rev-vdW-DF2 run on 4H-SnS2 [P63mc] finished: volume = 23.3 Å³ per atom
r²SCAN run on cubic CoN [F4̄3m], at 9 GPa finished: volume = 9.1 Å³ per atom
EAM (force field) run on cubic WAl [Pm3̄m] finished: volume = 16.3 Å³ per atom
r²SCAN run on orthorhombic FeIr₅ [Cmmm], ε_[100] = +2.4%, uniaxial finished: volume = 14.1 Å³ per atom
BEEF-vdW run on tetragonal HfCo₂B₂ [I4/mmm] finished: volume = 10.2 Å³ per atom
Stillinger-Weber (force field) run on rhombohedral ordered Hg₀.₈Zn₀.₂S [R3m] finished: volume = 23.9 Å³ per atom
HSE06 run on tetragonal LiCo₂Ge [I4/mmm] finished: volume = 10.5 Å³ per atom [experiment: LiCo2Ge (Fm-3m): volume = 11.41 Å³/atom (diffraction)]
r²SCAN run on cubic NaAg₃ZrSe₄ [P4̄3m], (111) plane strained biaxially by -1% finished: volume = 27.8 Å³ per atom
r2SCAN-L run on cubic Fe₂NiPb [F4̄3m] finished: volume = 14.4 Å³ per atom
r²SCAN run on trigonal LiYTe₂ [P3̄m1] finished: volume = 28.7 Å³ per atom
r2SCAN+SOC run on Ir3In2Al [P4/mmm], +2.4% biaxial strain in the (001) plane finished: volume = 15.9 Å³ per atom
PBEsol run on monoclinic In₂O₃ [C2/m] finished: volume = 13.2 Å³ per atom [experiment: In2O3 (R-3c): volume = 12.61 Å³/atom (diffraction)]
HSE06 run on orthorhombic Pt₅Pd [Cmmm] finished: volume = 15.1 Å³ per atom
PBEsol run on tetragonal Ta₆WPt [I4/mmm] finished: volume = 17.0 Å³ per atom
r²SCAN run on orthorhombic CdCu₂SiS₄ [Pmn2₁] finished: volume = 19.1 Å³ per atom [experiment: volume = 19.24 Å³/atom (diffraction)]
r²SCAN run on Ta2BeCo3 [R-3m] finished: volume = 12.0 Å³ per atom
LDA+U run on Zn2Al2Se3Te2 [P-3m1] finished: volume = 23.9 Å³ per atom
PBEsol run on MgO [P63mc] finished: volume = 12.0 Å³ per atom [experiment: MgO (Fm-3m): volume = 9.34 Å³/atom (diffraction)]
PET-OMAD-S (machine-learned potential) run on tetragonal TaVSn₂ [I4mm], at 2 GPa finished: volume = 20.1 Å³ per atom
r²SCAN run on cubic Ni₃In [Pm3̄m] finished: volume = 12.7 Å³ per atom
PBEsol run on tetragonal LiHg₂BSe₄ [I4̄], (001) plane strained biaxially by -3% finished: volume = 22.0 Å³ per atom
mBEEF run on ScGaAl2N4 [Pm], at 4 GPa finished: volume = 11.3 Å³ per atom
r2SCAN+D3(BJ) run on rock-salt NbC [Fm3̄m] finished: volume = 11.1 Å³ per atom [experiment: volume = 11.16 Å³/atom (diffraction)]
mBEEF run on rhombohedral Al₄BNP₄ [R3m] finished: volume = 16.4 Å³ per atom